First-principles data

With PBEsol, we obtain for a (110)-oriented SrTiO₃/CaHfO₃ perovskite superlattice (1 and 1 cation planes in turn, stress-free, space group Ccc2, pseudocubic axes a ≤ b, single domain at 0 K and fixed strain) (remark: the same calculation in r2SCAN+rVV10 missed its lab check; the cell is polar, so this may be a frozen ferroelectric's response; omits the quantum motion that keeps real SrTiO3 non-polar) a mean zero-frequency dielectric permittivity ε(0) of 37.1, a zero-frequency relative permittivity along the layer normal of 47.1, an ε_a(0) of 44.1, a static dielectric tensor component ε_bb of 44.1 and a static permittivity parallel to the c axis of 23.1.

Calculations on the reaction OH* + Hhfac → hfac* + H2O (Hhfac = hexafluoroacetylacetone (enol)) on methylated a-SiO₂ representing SiOCH, with surface densities of 2.8 nm⁻² for Si-CH₃ and 1.4 nm⁻² for OH (surface cell area 1.45 nm², p = 10 Pa) with transition-state theory on ωB97M-V//r2SCAN+rVV10 (remark: r2SCAN+rVV10 missed its lab check on sticking probabilities; one patch of a glass that a learned potential made; the slab may have a lower form) yield an Arrhenius activation energy referenced to the adsorbed state at 250 °C of 1.06 eV, a log10 of the rate constant from the adsorbed state in s⁻¹ at 250 °C of 2.4, a decadic logarithm of the reverse reaction rate constant, k in s⁻¹, at 250 °C of 6.8 and a log10 of the reactive sticking probability at 250 °C of -8.5.

Measurements on CoSi2 (Fm-3m) find a work function of 4.77 eV (photoemission in ultrahigh vacuum). With optB88-vdW//rev-vdW-DF2, we obtain for the (311) surface of CoSi2 (Fm-3m) (outer planes as cut: Si/Co/Si/Si at depths of 0.0/0.4/0.8/1.6 Å) (remark: not checked against measurements) an electron work function of 5.08 eV.

With r2SCAN, we obtain for a P_In center in cubic In₂O₃ (charge +2, on the In site with 6 O at 2.13 to 2.23 Å, atom: O with 1 P at 1.56 Å, 1.6 Å from the defect) a ground-state Bader charge of O of -1.50 e and a defect-induced change in the Bader charge on oxygen of -0.21 e.